DFT results

| formula | symmetry | system | theory | remark | result | experiment |
|---|---|---|---|---|---|---|
| As1 Ga1 S4 | I-4 | - | r²SCAN | without LO-TO splitting | highest zone-center phonon 408 cm⁻¹ | - |
| Ge2 N2 O1 | Cmc2_1 | - | MACE-MPA-0 (machine-learned potential) | - | volume 14.2 Å³ per atom | volume 13.68 Å³/atom (diffraction) |
| B1 Ni1 Rh2 Ti1 | P4/mmm | - | r²SCAN+SOC | - | density of states within about 0.2 eV of the Fermi level 0.841 states/eV per atom; largest spin moment on one atom 0.653 μB; largest orbital moment on one atom, in size 0.015 μB | - |
| manganese ditelluride (MnTe2) | P6_3/mmc | - | PBEsol+DMFT | not the ground state | largest lasting moment of a d shell in the paramagnet 3.359 μB; largest instantaneous moment of a d shell 3.547 μB | - |
| AlB2-type yttrium diboride | - | - | r²SCAN | - | phonon-limited resistivity at 300 K 14.5 μΩ cm | resistivity 39 μΩ cm (298 K) |
| Ag1 Ba1 Ge2 Mg1 | I-4m2 | - | HSE | - | calculated band gap 0.00 eV | - |
| Bi2 Mg2 Sr1 | P-3m1 | - | r²SCAN | - | volume 32.1 Å³ per atom | - |
| MgSnSe3 | R-3 | - | HSE | - | calculated band gap 0.91 eV | - |
| CsKLi2O2 | Cm | - | HSE | - | lowest optical phonon at the zone centre (negative if imaginary) 44.90 cm⁻¹ | - |
| Cu2HfSe3 | P21/m | - | M06-SX | - | calculated band gap 1.34 eV | - |
| Al2 B5 N6 P1 | R3m | biaxial ε_∥ = -1.5%, (0001) plane | GGA-PBEsol | without LO-TO splitting | highest zone-center phonon 1190 cm⁻¹ | - |
| Bi4 S1 Se3 Te2 | R3m | - | PBEsol+D3(BJ) | - | electron effective mass 0.14 electron masses | - |
| Ga2 Ge1 S1 | I-42d | - | HSE | - | electron effective mass 0.09 electron masses | - |
| Si2 Sn1 | I-4m2 | 2 GPa | HSE12 | - | calculated smallest direct gap 1.015 eV | - |
| As2 Ca1 Cd2 | I4/mmm | using the CaAg2As2 cell parameters | WC | - | density of states within about 0.2 eV of the Fermi level 0.210 states/eV per atom | - |
| La3BiO6 | R-3 | - | PBEsol+D3 | - | calculated band gap 2.90 eV | - |
| As2 Be1 Mg1 P2 Pb1 Sn1 | P1 | - | SevenNet-0 (machine-learned potential) | - | transverse speed of sound in a polycrystal 1.605 km/s; elastic Debye temperature 184.4 K | - |
| CaMgZnAl | F-43m | - | r²SCAN | - | calculated band gap 0.00 eV | - |
| Hg4 Mg1 S4 Se1 | R3m | biaxial ε_∥ = +0.8%, (0001) plane | r²SCAN+D3(BJ) | - | energy relative to the unstrained cell 0.932 meV/atom; mean in-plane stress, positive in tension 0.730 GPa | - |
| B1 Cl2 F1 | Cmcm | 1.5 GPa | TASK | - | calculated band gap 6.90 eV | - |
| Ag1 Mg1 P1 | P4/nmm | - | r²SCAN | - | volume 17.7 Å³ per atom | - |
| Cl3 Fr1 In1 Tl1 | Cmmm | - | r²SCAN | - | mean electronic relative permittivity 3.446; long-wavelength refractive index (mean over directions) 1.856 | - |
| Ca2 I1 P1 | R-3m | - | DFT-LDA | - | volume 27.4 Å³ per atom | volume 29.75 Å³/atom (diffraction) |
| F8 In1 Pd2 | C2/m | -1% axial strain in the [010] direction | r²SCAN | - | density of states within about 0.4 eV of the Fermi level 0.228 states/eV per atom; energy relative to the unstrained cell 0.672 meV/atom; uniaxial stress, positive in tension -1.230 GPa | - |